Calculated properties

When the (22-1) surface of Ag3PbZn4In(AsO4)6 (C2) is calculated with DFT-r2SCAN (remark: may be polar), the surface formation energy is 0.6 J/m².

We ran derived from HSE06, and from the study of self-trapping (r2SCAN, with the carrier's self-interaction removed), with any spin-orbit correction on N4H16KMgZn6In2F21 (P1) and found that its calculated band gap (including any spin-orbit correction) minus the self-trapped hole level depth is 1.59 eV.

When Ga33Co34Hf3 (P4/m) is calculated with DFT-r2SCAN, the atomic volume is 12 Å³ per atom.

When the (100) tetragonal TiCaO3 perovskite surface is calculated with DFT-r2SCAN, the surface formation energy is 1.2 J/m².

When ThTe3O8 (Ia-3) is calculated with DFT-HSE06, the calculated bandgap is 5.3 eV.

We ran r2SCAN+U on V5Sr3O12 (Ia-3d) and found that its B0 is 129 GPa.

When PtCo3N (P63/mmc) is calculated with DFT-r2SCAN, the enthalpy of formation is 0.1 eV atom⁻¹.

We ran r2SCAN+rVV10 on BiNaO3 (C2/m) and found that its magnetic moment is 0.0 μ_B/atom.

We ran DFT-r2SCAN on BaLiTeF (P4/nmm) and found that its enthalpy of formation is -2.6 eV atom⁻¹.

When ZnTi5Sb3 (P63/mcm) is calculated with r2SCAN+rVV10, the enthalpy of formation is -0.6 eV atom⁻¹.

When In7ZnLiTe8 (R3m) is calculated with r2SCAN+rVV10, the enthalpy of formation is -0.5 eV atom⁻¹.

When Sc6V24C25 (C2/m) is calculated with DFT-r2SCAN, the enthalpy of formation is -0.6 eV atom⁻¹.

We ran r2SCAN+U on V2MgO6 (Pbca) and found that its calculated bandgap is 3.2 eV.

When ZnSrNaSiC6 (P3m1) is calculated with DFT-r2SCAN, the shear modulus is 60 GPa and the modulus of elasticity in tension is 148 GPa.

We ran DFT-r2SCAN on Al13Mg13Li3As4Se8S20 (P-42m) and found that its B0 is 51 GPa.

When Pd2AlBi (P4/nmm) is calculated with DFT-r2SCAN, the B0 is 83 GPa.

When CsInSe (Cmcm) is calculated with DFT-r2SCAN, the atomic volume is 37 Å³ per atom.

We ran DFT-HSE06 on RhGaNa2Se4 (P2/m) and found that its enthalpy of formation is -0.9 eV atom⁻¹.

We ran HSEsol on γ-WBi2O6 and found that its atomic volume is 13 Å³ per atom. When it is measured, the volume is 13.53 Å³/atom (296 K, diffraction).

We ran DFT-r2SCAN on Pd3AsS5 (P21/c) and found that its atomic volume is 22 Å³ per atom.

We ran DFT-r2SCAN on a neutral O vacancy in PrEu2O3 (P-3m1) (remark: 4f moments left out) and found that its vacancy-induced change in total magnetic moment is 0.03 μB.

We ran DFT-r2SCAN on the (20-1) surface of Ba3CuAg (C2/m) and found that its r2SCAN molecular adsorption energy of NH3 is -0.54 eV.

We ran DFT-r2SCAN on Rb2MgSnO4 (I-4) and found that its B0 is 51 GPa.

When Ti2Pt2Li2O9 (P-1) is calculated with DFT-r2SCAN, the B0 is 154 GPa.